Measurements on MnCoGe (hexagonal Ni2In-type, P63/mmc) find an ordered moment of 2.4 μB (for Mn, NMR). With HISS, we obtain for hexagonal MnCoGe [P6_3/mmc] (uniaxial [11-20] strain of -2.25%) a density of states within about 0.2 eV of the Fermi level of 0.207 states/eV per atom, a spin polarisation near the Fermi level of -4.30 % and a largest spin moment on one atom of 3.881 μB.
With r²SCAN, we obtain for tetragonal TaPd6Zn [P4/mmm] (at 6 GPa) (remark: doubtful) a density of states within about 0.2 eV of the Fermi level of 0.355 states/eV per atom.
Calculations on orthorhombic PtTeSe [Pmn2_1] with SCAN+rVV10 yield a density of states within about 0.2 eV of the Fermi level of 0.538 states/eV per atom.
Calculations on orthorhombic HgGe2SnSe4 [Cmmm] with HSE06 yield a density of states within about 0.2 eV of the Fermi level of 0.101 states/eV per atom.
Calculations on Co2Al3 [P-3m1] with OFR2 yield a density of states within about 0.2 eV of the Fermi level of 0.783 states/eV per atom.
Calculations on orthorhombic NbMo2Pt2Al4 [C222] (at 4 GPa) with HSE03 yield a density of states within about 0.2 eV of the Fermi level of 0.583 states/eV per atom.
Calculations on DyRu2BP [Cmcm] (-1.5% biaxial strain in the (001) plane) with HSE06 yield a density of states within about 0.2 eV of the Fermi level of 0.332 states/eV per atom, a spin polarisation near the Fermi level of -0.43 %, a largest spin moment on one atom of 5.020 μB, an energy relative to the unstrained cell of 10.02 meV/atom and a mean in-plane stress, positive in tension of -5.526 GPa.
Calculations on cubic Pb2ZrTaO6 [Fm-3m] with AM05 yield a density of states within about 0.2 eV of the Fermi level of 0.415 states/eV per atom.
With MS-B86bl, we obtain for tetragonal Pd7PbP2 [I4/mmm] (+2.4% biaxial strain parallel to (001)) (remark: doubtful) a density of states within about 0.2 eV of the Fermi level of 0.494 states/eV per atom.
With PBEsol, we obtain for orthorhombic NbCoSi [Imma] a density of states within about 0.2 eV of the Fermi level of 0.762 states/eV per atom.
Calculations on trigonal Li3GdSb2 [P-3m1] with PBEsol+SOC yield a density of states within about 0.2 eV of the Fermi level of 0.674 states/eV per atom, a largest spin moment on one atom of 6.722 μB and a largest orbital moment on one atom, in size of 0.122 μB.
With HSE06, we obtain for monoclinic TiTa2NiSi4 [Pm] a density of states within about 0.2 eV of the Fermi level of 0.223 states/eV per atom.
Calculations on PtNiF2 [R-3m] with r2SCAN+rVV10 yield a density of states within about 0.2 eV of the Fermi level of 0.505 states/eV per atom, a mean Fermi velocity of 3.617 10⁵ m/s, a spin polarisation near the Fermi level of 1.89 % and a largest spin moment on one atom of 1.694 μB.
With HSE03, we obtain for rhombohedral Cu4ZnGa3 [R-3m] a density of states within about 0.2 eV of the Fermi level of 0.245 states/eV per atom.
Calculations on rhombohedral CaPdGaGe [R3m] with PBEsol yield a density of states within about 0.2 eV of the Fermi level of 0.434 states/eV per atom and a mean Fermi velocity of 6.026 10⁵ m/s.
Calculations on ZrPdAuIn [F-43m] with HSE06 yield a density of states within about 0.2 eV of the Fermi level of 0.316 states/eV per atom and a mean Fermi velocity of 7.881 10⁵ m/s.